| Formula | Space group | Case | Theory | Volume [Å³/atom] | experimental value |
|---|---|---|---|---|---|
| Y2In2AlN5 | R-3m | - | GGA-PBEsol | 12.4 | - |
| orthorhombic Ta2O5 | #59 | at p = 5 GPa | GGA-PBEsol | 13.5 | Ta2O5 (Pmmm) at ambient pressure: volume = 12.73 Å³/atom (diffraction) |
| tetragonal Sr2Cu2InSi | #99 | - | optB86b-vdW | 23.7 | - |
| monoclinic Ga3Al2N4As | #8 | - | SevenNet-l3i5 (machine-learned potential) | 13.0 | - |